Within DFT-HSE06, ZrMn2F8 [I-4, #82] is found to have a computed least direct gap of 5.87 eV. Within DFT-HSE06, Ba3Cu2PuO9 [C2/m] is found to have a computed least direct gap of 1.91 eV. Within DFT-HSE06, Rh3Ba2O8 [C2/m, #12] is found to have a computed least direct gap of 1.66 eV. PuCaCs2O6 [Fm-3m, #225] was studied in DFT-HSE06, where its computed least direct gap equals 2.37 eV, its computed band gap with spin-orbit coupling equals 1.87 eV and its computed least direct gap with spin-orbit coupling equals 1.87 eV. PbB4O7 [Pmn21, #31] was studied in DFT-HSE06, where its computed least direct gap equals 6.32 eV, its computed band gap with spin-orbit coupling equals 5.06 eV and its computed least direct gap with spin-orbit coupling equals 5.64 eV. Within DFT-HSE06, TiMnSm2O6 [P21/c, #14] (remark: 4f levels left out) is found to have a computed least direct gap of 3.15 eV. ScCsF4 [Cmcm, #63] was studied in DFT-HSE06, where its computed least direct gap equals 8.55 eV and its computed band gap with spin-orbit coupling equals 8.40 eV. Within r2SCAN+U+rVV10, CrCo2KCl8 [R-3, #148] is found to have a computed least direct gap of 2.05 eV. RbK3Np2Te6 [C2/m] was studied in DFT-HSE06, where its computed least direct gap equals 1.02 eV. LaGd3S6 [P21/m] was studied in DFT-HSE06, where its computed least direct gap equals 1.88 eV. As measured, Sr2InTaO6 (P21/c) has a band gap of 3.84 eV (powder, diffuse reflectance). Sr2InTaO6 [P21/c] was studied in GW (G₀W₀@r2SCAN), where its computed least direct gap equals 6.58 eV, its quasiparticle weight at valence top equals 0.77, its quasiparticle weight at conduction bottom equals 0.82, its computed band gap with spin-orbit coupling equals 6.43 eV and its computed least direct gap with spin-orbit coupling equals 6.52 eV. C13H13N3O2 [P21, #4] was studied in DFT-HSE06, where its computed least direct gap equals 2.81 eV and its computed band gap with spin-orbit coupling equals 2.81 eV. Within DFT-HSE06, C12H9ClN2S [P-1, #2] is found to have a computed least direct gap of 3.81 eV and a computed band gap with spin-orbit coupling of 3.73 eV. Hg2NaIO6 [R-3, #148] was studied in DFT-r2SCAN, where its computed least direct gap equals 1.07 eV and its computed band gap with spin-orbit coupling equals 0.98 eV. Within DFT-HSE06, ordered Rb1.5K0.5S [P-4m2, #115] is found to have a computed least direct gap of 3.05 eV and a computed band gap with spin-orbit coupling of 2.98 eV. PaCuCsTe3 [Cmcm, #63] was studied in DFT-HSE06, where its computed least direct gap equals 1.82 eV. GaZnLiF6 [P42nm, #102] was studied in DFT-HSE06, where its computed least direct gap equals 7.70 eV and its computed band gap with spin-orbit coupling equals 7.47 eV. ordered Rb0.5Na0.5MgSb [P4mm, #99] was studied in DFT-HSE06, where its computed least direct gap equals 1.54 eV, its computed band gap with spin-orbit coupling equals 1.31 eV and its computed least direct gap with spin-orbit coupling equals 1.34 eV. Rb2SrCdI6 [R-3] was studied in r2SCAN+rVV10, where its computed least direct gap equals 2.99 eV and its computed band gap with spin-orbit coupling equals 2.75 eV. NaGaWO5 [C2/c] was studied in DFT-HSE06, where its computed least direct gap equals 3.89 eV, its computed band gap with spin-orbit coupling equals 3.82 eV and its computed least direct gap with spin-orbit coupling equals 3.82 eV. Ga2AuLiSe4 [I-4, #82] was studied in DFT-HSE06, where its computed least direct gap equals 1.73 eV, its computed band gap with spin-orbit coupling equals 1.64 eV and its computed least direct gap with spin-orbit coupling equals 1.64 eV. RbCsSiTeSeS [C2/m, #12] was studied in DFT-HSE06, where its computed least direct gap equals 3.08 eV, its computed band gap with spin-orbit coupling equals 2.85 eV and its computed least direct gap with spin-orbit coupling equals 2.97 eV. Within DFT-HSE06, AmKSiSe4 [P21, #4] is found to have a computed least direct gap of 1.53 eV. TiNa2K3F9 [P-3m1, #164] was studied in DFT-HSE06, where its computed least direct gap equals 4.63 eV and its computed band gap with spin-orbit coupling equals 4.61 eV.